{"formula": "AgZn2", "sg": "P6_3/mmc, No. 194", "xc": "LDA", "cell volume per atom [A^3/atom]": 14}
{"formula": "Mn3MgC", "sg": "Pm-3m, No. 221", "xc": "PET-OMat-S (machine-learned potential)", "cell volume per atom [A^3/atom]": 12}
{"formula": "Hf2Zr3AlN6", "sg": "C2, No. 5", "xc": "PBEsol", "cell volume per atom [A^3/atom]": 11}
{"formula": "W2AlSi3", "sg": "P4mm, No. 99", "xc": "PET-OMAD-S (machine-learned potential)", "cell volume per atom [A^3/atom]": 14}
{"formula": "TlIn3S4", "sg": "I-42m", "xc": "optB86b-vdW", "cell volume per atom [A^3/atom]": 25}
{"formula": "Ni3Sn3Bi", "sg": "Cm, No. 8", "xc": "MACE-MPA-0 (machine-learned potential)", "cell volume per atom [A^3/atom]": 19}
{"formula": "ScCl3", "sg": "R-3, No. 148", "xc": "LDA", "cell volume per atom [A^3/atom]": 23, "experiment": "volume = 26.11 Å³/atom (293 K, diffraction)"}
{"formula": "TiMo", "sg": "Cmme", "xc": "PET-OMat-S (machine-learned potential)", "cell volume per atom [A^3/atom]": 16}
{"formula": "Ta3Cu", "sg": "Pm-3m", "xc": "ADP (force field)", "cell volume per atom [A^3/atom]": 17}
{"formula": "ordered AlIn0.5Ga0.5O3", "sg": "R3, No. 146", "xc": "PBEsol", "cell volume per atom [A^3/atom]": 10}
{"formula": "ordered CdS0.5Te0.5", "sg": "Pmn2_1, No. 31", "xc": "PET-OMAD-S (machine-learned potential)", "cell volume per atom [A^3/atom]": 29}
{"formula": "SrSnP", "sg": "P4/nmm, No. 129", "xc": "PBEsol", "cell volume per atom [A^3/atom]": 28}
{"formula": "KAg2PS4", "sg": "I222", "xc": "MACE-MPA-0 (machine-learned potential)", "cell volume per atom [A^3/atom]": 23, "experiment": "KAg2PS4 (I-42m): volume = 22.56 Å³/atom (diffraction)"}
{"formula": "Pb4HfNbTi2O12", "sg": "Amm2", "xc": "r2SCAN", "cell volume per atom [A^3/atom]": 13}
{"formula": "MoP2", "sg": "Cmc2_1, No. 36", "xc": "PET-OMAD-S (machine-learned potential)", "cell volume per atom [A^3/atom]": 14}
{"formula": "Fe3Co2Ni7", "sg": "P2/m, No. 10", "xc": "MACE-MPA-0 (machine-learned potential)", "cell volume per atom [A^3/atom]": 11}